Computed values

When orthorhombic Co$_{4}$Ta$_{3}$Ge$_{4}$ [Immm] is calculated with SevenNet-l3i5 (machine-learned potential), the V/N is 14.0 Å³/atom.
When tetragonal W$_{2}$Ni$_{2}$Si$_{3}$Ge [P4mm] is calculated with DFT (r2SCAN), the V/N is 13.0 Å³/atom.
We ran DFT-PBEsol on orthorhombic SnCdSb$_{2}$ [Pmm2] and found that its V/N is 34.3 Å³/atom.
When orthorhombic perovskite MoSrO$_{3}$ [Imma] is calculated with DFT (r2SCAN), the V/N is 12.5 Å³/atom.
When monoclinic CH$_{7}$N$_{7}$O$_{4}$ [Pc] (at 1.5 GPa) is calculated with SCAN+rVV10, the V/N is 8.1 Å³/atom. When CH7N7O4 (Pc) at ambient pressure is measured, the volume is 9.59 Å³/atom (293 K, diffraction).
We ran r2SCAN+D3(BJ) on triclinic C$_{26}$H$_{12}$Se$_{8}$ [P-1] and found that its V/N is 13.6 Å³/atom.
We ran DFT-PBEsol on rhombohedral Zr$_{3}$TiS$_{6}$Se$_{2}$ [R-3m] and found that its V/N is 22.2 Å³/atom.
When monoclinic CoRh$_{2}$Se$_{6}$ [C2/m] is calculated with PET-OMat-S (machine-learned potential), the V/N is 18.8 Å³/atom.
We ran DFT (r2SCAN) on Sr5N2Se2 [C2/m] (+1.5% biaxial strain in the (001) plane) and found that its V/N is 27.1 Å³/atom.
When rhombohedral ZnHgMg$_{3}$S$_{5}$ [R3m] (+1% biaxial strain in the (11-20) plane) is calculated with DFT-PBEsol, the V/N is 22.7 Å³/atom.
We ran DFT (LDA) on NpRu2Si2 [I4/mmm] and found that its V/N is 15.8 Å³/atom. When NpRu2Si2 (I4/mmm) is measured, the volume is 16.33 Å³/atom (diffraction).
When orthorhombic CoRuMoSi$_{3}$ [Pmm2] is calculated with PET-OMat-S (machine-learned potential), the V/N is 14.8 Å³/atom.
We ran DFT-PBEsol on Cs2MoBr5I [I4mm] (-0.75% biaxial strain in the (001) plane) and found that its V/N is 34.3 Å³/atom.
When tetragonal PbZn$_{2}$Au [P4/mmm] is calculated with DFT (r2SCAN), the V/N is 19.8 Å³/atom.
When CsAuO [I4/mmm] is calculated with r2SCAN+D4, the V/N is 26.6 Å³/atom. In experiments on CsAuO (I4/mmm), the volume is 26.54 Å³/atom (diffraction).
We ran DFT (LDA) on tetragonal Pb$_{2}$SeTe [P4/nmm] and found that its V/N is 30.0 Å³/atom.